{"compound": "ZrHf3Se8", "space_group": "P-3m1, No. 164", "system": "nanosheet, 1 layer", "method": "PBE+D3(BJ)", "ionization potential (IP) [eV]": 5.48}
{"compound": "GaAl3P2As2", "space_group": "Pm", "system": "neutral As-on-P antisite (next to 3 Al and 1 Ga), 32-atom cell", "method": "DFT-r2SCAN", "calculated max. energy gap near EF [eV]": 1.773, "calculated E_LUMO − E_HOMO [eV]": 1.773}
{"compound": "CrAgSSe", "space_group": "R3m, No. 160", "system": "Se-site As (As_{Se}), 1 in 7", "method": "PET-OMat-S (machine-learned potential)", "energy of substitution [eV]": 0.80}
{"compound": "cubic Ag2O", "system": "O-site P (P_{O}), 1 in 8", "method": "DFT-PBEsol", "lattice parameter a [Å]": 4.772, "average distance from the dopant site to its 4 nearest neighbors [Å]": 2.270, "per-atom volume change ΔV/V0 [%]": 4.393}
{"compound": "MoWSi2C4", "space_group": "P3m1, No. 156", "system": "Si-site Al (Al_{Si}) (site 1 of 2), 1 in 8", "method": "PET-OMAD-S (machine-learned potential)", "energy of substitution [eV]": 0.75}
{"compound": "greenockite (CdS)", "system": "(10-10)-oriented surface, 7.3 Å film", "method": "PBE+D3", "electron affinity [eV]": 4.37, "experimental value": "CdS (P63mc): electron affinity 4.5 eV"}
{"compound": "graphite (C)", "space_group": "P6_3/mmc, No. 194", "system": "neutral C self-interstitial (C_{i}), 48-atom cell", "method": "vdW-DF-C09", "remark": "doubtful", "total magnetization of the cell [μB]": 0.249, "max. atomic spin moment ms [μB]": 0.023}
{"compound": "Ti2ZrHfO8", "space_group": "Imm2, No. 44", "method": "DFT-PBEsol", "mean atomic volume [Å^3/atom]": 11.5}
{"compound": "calcite-type GaBO3", "space_group": "R-3c, No. 167", "system": "neutral missing Ga atom (v_{Ga}), 40-atom cell, from the pure elements", "method": "PET-OMat-S (machine-learned potential)", "ΔEf [eV]": 9.27}
{"compound": "GaTe", "space_group": "R3m, No. 160", "method": "DFT (LDA)", "mean atomic volume [Å^3/atom]": 28.7, "experimental value": "GaTe (C2/m): volume 29.94 Å³/atom (diffraction)"}
{"compound": "HfFe2ZnO6", "space_group": "R3, No. 146", "system": "neutral missing Zn atom (v_{Zn}), 40-atom cell", "method": "PBEsol+U", "total magnetization of the cell [μB]": 2, "max. atomic spin moment ms [μB]": 4.127}
{"compound": "CoMnAs", "space_group": "P4/nmm, No. 129", "system": "(100)-oriented surface, 9.0 Å film", "method": "DFT-PBEsol", "net magnetization [μB/atom]": 1.06}
{"compound": "Li4Ag3NaS4", "space_group": "P-43m, No. 215", "system": "Li-site Pb (Pb_{Li}) (site 1 of 2), 25% Pb", "method": "DFT-PBE", "lattice parameter a [Å]": 6.313, "average distance from the dopant site to its 4 nearest neighbors [Å]": 2.915, "per-atom volume change ΔV/V0 [%]": 13.37}
{"compound": "WK2Cl6", "space_group": "Fm-3m, No. 225", "method": "DFT-PBEsol", "density of electronic states g(E) within roughly 0.4 eV on either side of the Fermi level [states/eV per atom]": 0.725}
{"compound": "La8Te", "space_group": "P-62m, No. 189", "system": "neutral missing La atom (v_{La}) (12-fold site), 27-atom cell", "method": "DFT-PBEsol", "average displacement of first-nearest-neighbor atoms away from the defect site [Å]": -0.067, "maximum atomic displacement in the host lattice [Å]": 0.233}
{"compound": "CdZnAl3GaO8", "space_group": "R3m", "method": "DFT-PBEsol", "D_calc [g cm⁻³]": 5.277, "average nearest-neighbor distance [Å]": 1.945, "lattice parameter a [Å]": 5.847, "c lattice constant [Å]": 14.56, "average distance from Ga to its 6 nearest neighbors [Å]": 2.001, "average distance from Al to its 6 nearest neighbors [Å]": 1.935}
{"compound": "AgCuIn4", "space_group": "I422", "system": "neutral In-on-Cu antisite, 24-atom cell", "method": "DFT-PBEsol", "average displacement of first-nearest-neighbor atoms away from the defect site [Å]": 0.127, "maximum atomic displacement in the host lattice [Å]": 0.143}
{"compound": "Cd2SSe", "space_group": "P3m1", "system": "(11-20) surface, 6.3 Å film", "method": "DFT-PBEsol", "electron affinity [eV]": 4.07}
{"compound": "BAlP2", "space_group": "R3m, No. 160", "method": "DFT-HSE06", "remark": "doubtful", "calculated max. energy gap near EF [eV]": 1.258, "calculated E_LUMO − E_HOMO [eV]": 1.258}
{"compound": "GaAl3N3P", "space_group": "P3m1", "system": "(11-20) surface, 6.6 Å film", "method": "revPBE", "electron affinity [eV]": 3.51}
{"compound": "AuCuMg2F6", "space_group": "Fm-3m, No. 225", "method": "DFT-PBEsol", "mean atomic volume [Å^3/atom]": 11.8}
{"compound": "SnSi5C6", "space_group": "P3m1, No. 156", "method": "PET-MAD-S 1.6 (machine-learned potential)", "G_VRH [GPa]": 150.7, "Young's modulus E in the Hill approximation [GPa]": 359.8, "elastic modulus C11 [GPa]": 414.1, "elastic modulus C12 [GPa]": 105.0, "elastic modulus C13 [GPa]": 61.05, "elastic modulus C33 [GPa]": 479.1}
{"compound": "Pb3Sr", "space_group": "Pm-3m, No. 221", "method": "DFT-PBEsol", "remark": "doubtful: it includes the strain energy of another functional's geometry", "formation energy [eV/atom]": -0.38}
{"compound": "cubic BN", "system": "(110)-oriented surface, 15.3 Å film", "method": "DFT-r2SCAN", "ionization potential (IP) [eV]": 6.91}